According to HSE, Mg_Sc in BaSc2Pt2 in I4/mmm (1 out of 10) (remark: doubtful: it includes the strain energy of another functional's geometry) has a substitution energy of 0.19 eV. At the HSE level, an Ir2PdGa3(101) slab in P4/mmm (11.2 Å thick film) shows a workfunction of 4.12 eV. According to vdW-DF-cx, Cu_Rh in NbRhCo2 in P4/mmm (1 out of 8) (remark: doubtful: it includes the strain energy of another functional's geometry) has a substitution energy of 0.81 eV. At the GGA-PBEsol level, ZrNbW2N4 in P-6m2 (remark: without LO-TO splitting) shows a top zone-centre optical mode of 690 1/cm. According to vdW-DF-C09, a ZnVO3(001) slab in P-1 (19.9 Å thick film) has an electron affinity (EA) of 4.17 eV. At the SCAN+rVV10 level, P_S (site 1 of 3) in MoReS3Te in Pm (8.33% P substitution) (remark: doubtful: the cells may differ in a second way, such as a distortion that only some of them made, so their differences needn't come from the stated change) shows a DOS within ~0.4 eV of EF of 0.318 states/eV per atom. At the r²SCAN+rVV10 level, RuAg2SOF4 in Cm shows a formation energy of -1.15 eV per atom. According to HSE, an InSn3Bi(100) slab in P21/m (7.7 Å thick film) has a theoretical Eg of 0.00 eV. According to GGA-PBEsol, a (001) film of CrPd4 (about 8 Å thick, with Ta for the outermost Cr) has a DOS within ~0.2 eV of EF of 0.906 states/eV per atom, a spin polarization near the Fermi level of 13.78 % and a largest atomic spin magnetic moment of 3.176 Bohr magnetons. At the HSE level, a ScInAlN3(010) slab in C2/c (14.0 Å thick film) shows a theoretical minimum vertical band gap of 0.701 eV. According to HSE, a Zr3NbN3(010) slab in Cmcm (9.0 Å thick film) has a DOS within ~0.2 eV of EF of 0.417 states/eV per atom. At the MS-PBEl level, Zr3TiSeTe7 in P3m1 shows a DOS within ~0.4 eV of EF of 0.381 states/eV per atom. According to r²SCAN, Cl_Se (site 3 of 3) in Pb4SnS2Se3 in R3m (1 out of 12) has a substitution energy of -0.21 eV. According to GGA-PBEsol, SnTaO3 in C2 has an atomic volume of 16.7 Å^3/atom. As measured, SnTaO3 (Pm-3m) has a volume of 11.68 Å³/atom (diffraction). At the optB88-vdW level, Ag_Pd× in Sr5Pd2Ag in Fmmm (32-atom simulation cell, with respect to the elemental phases) (remark: doubtful: it includes the strain energy of another functional's geometry) shows a ΔEf of 0.84 eV. According to r²SCAN, In2Ga3P2Sb3 in Cm has an atomic volume of 27.3 Å^3/atom. According to GGA-PBEsol, Sc_Ta in TiTaV2Ge2 in P4mm (1 out of 4) has a DOS within ~0.4 eV of EF of 0.523 states/eV per atom. At the GGA-PBEsol level, In2Ga2P3As in Pm shows a theoretical width of the largest electronic gap close to EF of 0.409 eV and a theoretical electronic gap between occupied and empty levels of 0.409 eV. According to GGA-PBEsol, La2Mo2C3 in C2/m has a formation energy of -0.23 eV per atom. At the GGA-PBEsol level, Mn_Mg× (next to 10 Mg and 2 Mn) in Mg14MnBi in P-6m2 (32-atom simulation cell, with respect to the elemental phases) shows a ΔEf of 1.00 eV. According to r²SCAN, Va_Al× in V6AlSn in Pm-3 (32-atom simulation cell) has an average outward displacement of the defect's nearest neighbors of -0.026 Å and a largest host-atom relaxation distance of 0.100 Å. According to HSE, Va_Au× (site 1 of 5) in Mg2Au9 in P-1 (33-atom simulation cell) has a DOS within ~0.4 eV of EF of 0.229 states/eV per atom. According to HSE12s, a TiTa2NbC4(100) slab in I-4m2 (11.0 Å thick film) has a DOS within ~0.2 eV of EF of 0.334 states/eV per atom. According to HSEsol, La2BiO5 in C2 has a theoretical width of the largest electronic gap close to EF of 2.143 eV and a theoretical electronic gap between occupied and empty levels of 2.143 eV.